Computed values

Crystal; Space group; Method; Cell volume per atom [Å3/atom]; expt.
monoclinic Pb3Br4Cl10; C2/m; r²SCAN+rVV10; 29.8; -
orthorhombic Ge2AsP; Pnma; r²SCAN+D4; 23.4; -
rhombohedral PbHf2N3; R-3m; r²SCAN+rVV10; 14.8; -
Ni2CrSbO6; R3; r²SCAN+U; 10.4; -
hexagonal Ba3ReN3; P63/m; r²SCAN+rVV10; 23.4; -
tetragonal CaBiI; P4/nmm; optB86b-vdW; 32.1; -
RhTe2; Pnnm; r2SCAN; 24.1; RhTe2 (Pa-3): volume 22.27 Å³/atom (diffraction)
monoclinic BiCl2F; P21/m; r²SCAN+rVV10; 21.0; -
cubic InI; Fm-3m; optB86b-vdW; 41.1; InI (Cmcm): volume 37.35 Å³/atom (diffraction)
CaPtN; P-6m2; r²SCAN+rVV10; 19.5; -
Zr3NiN; Cmcm; r²SCAN+rVV10; 16.0; -
Li2Be2SbAs; P-4m2; r2SCAN; 15.2; -